Calculated properties

ScAuGe (space group P6$_{3}$mc) by DFT-PBE → mean atomic volume 19.0 A^3/atom [observed: volume = 18.34 Å³/atom (diffraction)]
calcite-type indium orthoborate (space group R-3c) by DFT-PBEsol → mean atomic volume 10.5 A^3/atom [observed: volume = 10.36 Å³/atom (296 K, diffraction)]